Computed values

When SrSnO3 [Imma] (+0.75% biaxial strain in the (001) plane) is calculated with rigid-ion Morse (force field), the volume is 13.5 Å³/atom. As measured, unstrained SrSnO3 (Pnma) has a volume of 13.07 Å³/atom (diffraction). We ran PBE on orthorhombic lanthanum oxide La2O3 [#60] and found that its energy relative to the Ia-3 structure is 64.80 meV/atom. When Hf2S [P63/mmc] (+0.75% biaxial strain in the (11-20) plane) is calculated with PBE, the strain normal to the (11-20) plane is -0.622 %. We ran r²SCAN on orthorhombic neodymium copper oxide Nd2CuO4 [#69] and found that its net moment is 0.00 μB/atom.